DFT results

Crystal  Symmetry  Case  Functional  Result  experimental value
VNbO4  P-4m2, #115  -  r2SCAN  largest local magnetic moment (spin contribution) 1.811 Bohr magnetons  -
Fe2S3O12  R-3  -1% biaxial strain in the (0001) plane  PBEsol  largest local magnetic moment (spin contribution) 4.048 Bohr magnetons; E(ε) − E(0) 0.809 meV per atom; avg. in-plane stress (+ = tension) -0.678 GPa  Fe2S3O12 (monoclinic, P21/c): ordered moment = 4.52 μB (for Fe, 4.2 K, both Fe sites constrained equal, powder neutron diffraction)
CuCrS2  R3m, #160  +2% biaxial strain in the (0001) plane, other dimensions held  LDA  largest local magnetic moment (spin contribution) 2.814 Bohr magnetons  unstrained CuCrS2 (R3m): ordered moment = 2.37 μB (for Cr, by neutron diffraction)
rhombohedral CrBr3  -  -  WC  largest local magnetic moment (spin contribution) 3.089 Bohr magnetons  ordered moment = 2.83 μB (rhombohedral BiI3 type, for Cr, polarized neutron diffraction)